Calculated properties

Calculations on BaSnO3 (R-3) with DFT-LDA yield a calculated widest band gap in the vicinity of the Fermi level of 2.795 eV and a calculated E_gap (HOMO-LUMO) of 2.795 eV. Experimentally, BaSnO3 (perovskite, Pm-3m) has a band gap of 3.1 eV. Calculations on Sn substituting for P in Na3InP2O8 (C2/m) (1 in 8) with GW (G0W0@r²SCAN) (remark: doubtful) yield a calculated widest band gap in the vicinity of the Fermi level of 3.035 eV. With r²SCAN, we obtain for Cd4SeTe3 (P-4m2) a calculated widest band gap in the vicinity of the Fermi level of 1.104 eV and a calculated E_gap (HOMO-LUMO) of 1.104 eV. With HISS, we obtain for calcium titanate-type magnesium aluminate a calculated widest band gap in the vicinity of the Fermi level of 8.698 eV and a calculated E_gap (HOMO-LUMO) of 8.698 eV. Calculations on P replacing Se (P_Se) in MgCd3Se4 (magnesium cadmium selenide) (P-43m) (1/16 substitution) with HSE yield a calculated widest band gap in the vicinity of the Fermi level of 1.780 eV and a calculated E_gap (HOMO-LUMO) of 0.000 eV. Calculations on Zn replacing Ga (Zn_Ga) (site 2 of 2) in InGa2BP4 (R3m) (1/8 substitution) with HSE yield a calculated widest band gap in the vicinity of the Fermi level of 0.880 eV and a calculated E_gap (HOMO-LUMO) of 0.000 eV. Calculations on KLaGeSe4 (P21) with HSE yield a calculated widest band gap in the vicinity of the Fermi level of 2.651 eV and a calculated E_gap (HOMO-LUMO) of 2.651 eV. With HSE, we obtain for Bi replacing Ta (Bi_Ta) in tantalum pentoxide (Cmmm) (x_Bi = 25%) a calculated widest band gap in the vicinity of the Fermi level of 2.659 eV and a calculated E_gap (HOMO-LUMO) of 2.659 eV. As measured, undoped Ta2O5 (Amm2) has a band gap of 4.0 eV (powder, diffuse reflectance).